Computed values

DFT (r2SCAN) predicts that TiNi2Si2 in I4/mmm, no. 139 has a bulk modulus of 180 GPa. r2SCAN+rVV10 predicts that KSrTiRuO6 in F-43m, no. 216 has a mass density of 5.25 g cm⁻³ and an E_coh of 5.65 eV per atom. DFT (r2SCAN) predicts that Ca2PdGe2 in Immm, no. 71 has a mass density of 5.07 g cm⁻³, a decomposition energy (negative if stable) of 51 meV atom⁻¹, an E_coh of 3.95 eV per atom and an electronic DOS g(E_F) of 0.45 per eV per atom. In experiments on KMnBi (P4/nmm), the ordered moment is 4.5 μB (for Mn, give or take 0.1, at 8.5 K, by neutron diffraction, on a powder). r2SCAN+rVV10 predicts that KMnBi in P4/nmm, no. 129 has a maximum on-site magnetic moment of 4.34 Bohr magnetons, a saturation magnetisation μ_0M_s of 0.00 T and a min(E_non-FM) − E_FM of -247 meV per magnetic atom. r2SCAN+rVV10 predicts that MnNi6Ge in Fm-3m, no. 225 has a mass density of 9.05 g cm⁻³, a decomposition energy (negative if stable) of 27 meV atom⁻¹, an E_coh of 4.83 eV per atom and an electronic DOS g(E_F) of 0.53 per eV per atom. DFT (PBE) predicts that Na3BiS3 in R3c, no. 161 has a mass density of 3.78 g cm⁻³, a decomposition energy (negative if stable) of 22 meV atom⁻¹ and an E_coh of 3.01 eV per atom. DFT (r2SCAN) gives K2VAsO5 in Pma2, no. 28 a mean atomic volume of 17.7 Å3/atom. DFT (r2SCAN) predicts that Pm4Lu2O9 in C2/m, no. 12 (remark: 4f levels left out) has a computed band gap E_g of 4.05 eV. r2SCAN+rVV10 predicts that MnF4 in Fdd2, no. 43 has a mean atomic volume of 11.0 Å3/atom. DD-RSH-CAM with spin-orbit coupling gives CaHI in P4/nmm, no. 129 a computed band gap E_g of 4.79 eV. DFT (r2SCAN) gives KGaGe2Se6 in P1 a computed band gap E_g of 2.09 eV. As measured, ScS (Fm-3m) has a volume of 17.23 Å³/atom (diffraction). DFT (r2SCAN) gives ScS in P63/mmc a mean atomic volume of 18.0 Å3/atom. r2SCAN+rVV10 gives PbAl2S4 in I422, no. 97 a formation enthalpy of -1.10 eV per atom. r2SCAN+U gives BaNiCoO4 in R-3, no. 148 a formation enthalpy of -1.64 eV per atom. Experimentally, NiCO3 (R-3c) has a density of 4.39 g/cm³ (calcite type). DFT (PBE) predicts that calcite-type NiCO3 has a mass density of 4.27 g cm⁻³, a decomposition energy (negative if stable) of 39 meV atom⁻¹ and an E_coh of 5.50 eV per atom. DFT (PBE) predicts that Rb2AuAs in Cmcm, no. 63 has a mean atomic volume of 34.5 Å3/atom.